compound & symmetry & case & theory & remark & result & expt. \\
\hline
orthorhombic HgTa$_2$O$_6$ & Pbcn & (010) surface & r²SCAN+rVV10 & - & IP 8.35 eV & - \\
BaBe2(BO3)2 & Fddd & - & an optimally tuned hybrid (PBE-based) & - & tuned amount of Fock exchange in the short range 35.4 %; spread Ω of the Wannier function used in the optimal tuning 1.10 Å² & - \\
Co$_{2}$ErSi$_{2}$(103) surface & I4/mmm & spin polarisation off & DFT-r2SCAN & - & surface energy 2.00 J m-2 & - \\
orthorhombic plutonium monosilicide & Pnma & (010) surface & DFT-r2SCAN & - & E$_{vac}$ − E$_F$ 3.31 eV & - \\
AgAlP2Se6 & C2 & - & the study of doping limits (r²SCAN+rVV10, against HSE06's band edges) & - & CBM energy minus n-type Fermi-level pinning energy 1.02 eV; lowest Fermi level attainable by p-type doping, referenced to the VBM -0.26 eV & - \\
trigonal Hf$_2$IrN$_2$ & P$\bar{3}$m1 & - & DFT-r2SCAN & - & E$_{form}$ -1.10 eV/atom & - \\
orthorhombic Ni$_2$GaGe$_3$ & C222$_1$ & (131) surface, spin-unpolarized & DFT-r2SCAN & - & surface energy 1.12 J m-2 & - \\
InAsO3 & R3m & - & DFT-r2SCAN & - & shear modulus 25 GPa; Young's modulus (Y) 69 GPa & - \\
cubic Hf$_3$NbO & Pm$\bar{3}$m & - & r²SCAN+rVV10 & - & bulk modulus B 166 GPa & - \\
triclinic Fe$_{13}$Ge$_2$ & P$\bar{1}$ & - & DFT-r2SCAN & - & magnetic moment per atom 2.23 μ_B/atom & - \\
4H-germanium & P6$_3$/mmc & - & HSE06 with spin-orbit coupling where it matters, averaged at 300 K, over all directions & - & ⟨m$_h$*⟩ (HSE06) 0.30 m_e & Ge (Fd-3m): hole mass = 0.37 m_e (averaged mass) \\
rhombohedral MgAl$_2$Se$_4$ & R$\bar{3}$m & - & r²SCAN+rVV10 & - & density ρ 3.90 g/cm3; energy above the lowest-energy combination of other phases 23 meV/atom; E$_{coh}$ 4.00 eV/atom & - \\
GaAlP2 & P-4m2 & - & DFT-r2SCAN & - & ε$_∞$ (r2SCAN) 8.33 & - \\
monoclinic Nb$_{15}$C$_8$As & Cm & - & DFT-r2SCAN & - & volume per atom 14.2 Å^3/atom & - \\
hexagonal magnesium boronitride & - & - & a hybrid's calculation of manganese's light (HSE06 ΔSCF on r²SCAN+U's structure, scaled to measurement) & - & luminescence energy of divalent manganese 2.064 eV & - \\
monoclinic AgBiO$_2$ & P2$_1$/m & - & r²SCAN+D4 & without LO-TO splitting & maximum zone-center phonon frequency (no LO-TO splitting) 578 cm-1 & - \\
orthorhombic MnCoP & Pnma & (210) surface & BEEF-vdW, on RPBE's structures & - & O adsorption energy (BEEF-vdW) 0.05 eV & - \\
rhombohedral CuSbP$_2$Te$_6$ & R$\bar{3}$ & - & r²SCAN+rVV10 & - & bulk modulus B 25 GPa & - \\
B19 VPt & - & - & DFT-r2SCAN & - & shear modulus 120 GPa; Young's modulus (Y) 305 GPa & - \\
hexagonal Ca$_5$(AsO$_4$)$_3$Cl & P6$_3$ & - & DFT-r2SCAN & - & E$_{form}$ -2.55 eV/atom & - \\
Sc2Pd3Sn & P-3m1 & - & DFT-r2SCAN & - & bulk modulus B 130 GPa & - \\
Si4AsTe5 & Immm & - & r²SCAN+rVV10 & - & volume per atom 23.9 Å^3/atom & - \\
cubic Hf$_6$Pd$_7$Al$_{16}$ & Fm$\bar{3}$m & - & r²SCAN+rVV10 & - & shear modulus 91 GPa; Young's modulus (Y) 227 GPa & - \\
monoclinic ScHf$_5$N$_5$ & C2/m & (010) surface & DFT-r2SCAN & - & E$_{ads}$(H) from r2SCAN -0.69 eV; E$_{ads}$(N) from r2SCAN -4.00 eV; r2SCAN adsorption energy of H relative to that of N 3.316 eV & - \\
orthorhombic Y$_2$Zn$_3$ & Cmcm & - & DFT-r2SCAN & - & volume per atom 21.4 Å^3/atom & - \\
6H-perovskite Ba$_3$MgSb$_2$O$_9$ & - & - & r²SCAN+U, scaled to measurement & - & Mn²⁺ luminescence energy from r2SCAN+U 2.13 eV & - \\
cubic Rb$_2$NaCeBr$_6$ & Fm$\bar{3}$m & - & r²SCAN+rVV10 & - & E$_{form}$ -2.00 eV/atom & - \\
Ba3Mn2O8 & R-3m & - & DFT-HSE06 & - & calculated E$_g$ (direct) 3.74 eV; density ρ 5.32 g/cm3; energy above the lowest-energy combination of other phases 4 meV/atom & density = 5.25 g/cm³ \\
orthorhombic Sr$_8$O$_7$(O$_2$) & Immm & spin-unpolarized & DFT-r2SCAN & - & density ρ 4.86 g/cm3; E$_{coh}$ 5.12 eV/atom & - \\
MgCdSn2As4 & I-4 & - & r²SCAN+rVV10 & - & volume per atom 27.6 Å^3/atom & - \\
hexagonal La2O2S & P-3m1 & (01-11) surface & DFT-r2SCAN & - & surface energy 0.63 J m-2 & - \\
Ge2TeSe & R-3m & - & r²SCANh & - & calculated E$_g$ (direct) 0.50 eV; density ρ 6.02 g/cm3; energy above the lowest-energy combination of other phases 122 meV/atom & - \\